Compound; Symmetry; System; measured; Functional; Remark; Maximum zone-center phonon frequency (no LO-TO splitting) [cm^-1]
ZnPd₅Se; P4/mmm; -; -; MACE-MPA-0 (machine-learned potential); without LO-TO splitting; 182
Al₂GaP₃; Imm2; same cell size and shape as GaAl₂As₃; -; DFT (PBEsol); without LO-TO splitting; 376
GaCd₃N; Pm3̄m; -; -; DFT (PBEsol); without LO-TO splitting; 375
CdS; P6₃mc; -; CdS (F-43m): highest zone-centre phonon 246 cm⁻¹ (film, 4.1 nm, 100 K, in situ resonant Raman); DFT (PBE); without LO-TO splitting; 281
AlB2-type TiB2; P6/mmm; at 16 GPa; -; DFT (PBEsol); without LO-TO splitting; 964
Al₈NiCuW₂; P4/mmm; -; -; EAM (force field); "doubtful: it relaxed to a cell whose proportions differ from the given one's by over 8%; without LO-TO splitting"; 302
Sn2GeSiO6; R3; -; -; MACE-MPA-0 (machine-learned potential); without LO-TO splitting; 688
SnSi₃Ge₄; P4̄m2; uniaxial strain ε = +0.8% along [001]; -; DFT (PBE); without LO-TO splitting; 380
beta-Ni₂ThP₂; -; -; -; DFT (PBEsol); without LO-TO splitting; 347
Zn3S2Se; I-4m2; -; -; Stillinger-Weber (force field); without LO-TO splitting; 456
Hf₂ZnCaO₆; P4/mmm; -; -; MACE-MPA-0 (machine-learned potential); without LO-TO splitting; 800
SnZnMg₃Pt₃; Pmm2; -; -; PET-OMat-S (machine-learned potential); without LO-TO splitting; 318